First-principles data

At the r²SCAN level, Ba<sub>3</sub>Ir<sub>2</sub>O<sub>7</sub> (I4/mmm, no. 139) shows a volume per atom of 14 Å^3/atom.

According to r²SCAN, Mn<sub>2</sub>Fe<sub>3</sub>Ga<sub>3</sub> (C2/m, no. 12) has a volume per atom of 13 Å^3/atom.

According to r²SCAN, CoGe<sub>2</sub> (I4/mcm, no. 140) has a volume per atom of 14 Å^3/atom.

At the r²SCAN+U+rVV10 level, paramelaconite (Cu<sub>4</sub>O<sub>3</sub>) shows a volume per atom of 12 Å^3/atom. In experiments on Cu4O3 (I41/amd), the volume is 12.09 Å³/atom (diffraction).